First-principles data

When AlB₃N₄ (#215) is calculated with PBE, the formation energy per atom is -0.91 eV per atom.
When YLuTa₂O₈ (#3) ((010)-plane biaxial strain: +1.2%) is calculated with SCAN, the effective mass of electrons is 1.89 m_e.
When cubic scandium(III) fluoride is calculated with LDA, the computed energy gap is 6.26 eV.
Experimentally, KI (Fm-3m) has a shear modulus of 5.9 GPa (298 K, Hill average of single-crystal elastic constants, ultrasonic) and a Young's modulus of 14 GPa. We ran LDA on B2 potassium iodide and found that its Voigt–Reuss–Hill shear modulus is 9.57 GPa, its Hill-averaged Young's modulus is 24.59 GPa, its C11 is 43.16 GPa, its C12 is 7.01 GPa and its C44 is 6.07 GPa.
Experimentally, TiZrO4 (zirconium titanate, Zr/Ti disordered, Pbcn) has a highest zone-centre phonon of 790 cm⁻¹ (powder, Raman spectroscopy). When TiZrO₄ (#65) is calculated with r2SCAN (remark: without LO-TO splitting), the highest optical phonon frequency at Γ is 797 cm-1.
We ran PBEsol on Ga₃AlAs₄ (#156) and found that its lowest zone-center optical phonon frequency (negative if imaginary) is 49.80 cm-1.
In experiments on MnAs (NiAs type, P63/mmc), the ordered moment is 3.4 μB (for Mn). When manganese monoarsenide (#62) is calculated with LDA, the density of states N(E) averaged over approximately E_F ± 0.2 eV is 0.574 states/eV per atom, the spin polarisation in the vicinity of the Fermi level is -49.71 % and the largest single-site spin moment (m_max) is 1.591 Bohr magnetons.
We ran PBE on hcp lanthanum metal ((0001)-plane biaxial strain: +1%) and found that its density of states N(E) averaged over approximately E_F ± 0.2 eV is 2.053 states/eV per atom, its ⟨v_F⟩ is 3.256 10⁵ m/s and its average in-plane normal stress (+ tensile, − compressive) is 0.454 GPa.
When MoW₂N₃ (#190) ((112̄0)-plane biaxial strain: +1%) is calculated with vdW-DF, the computed energy gap is 0.00 eV.
When Pb₂SbBr (#156) is calculated with PBEsol, the formation energy per atom is -0.34 eV per atom.
We ran PBE on TmPr4Fe10As10 (I4/m) and found that its volume is 16.6 Å3/atom.
We ran PBEsol on HfTiV2O8 (Cmm2) and found that its magnetic moment per atom is 0.17 μB per atom.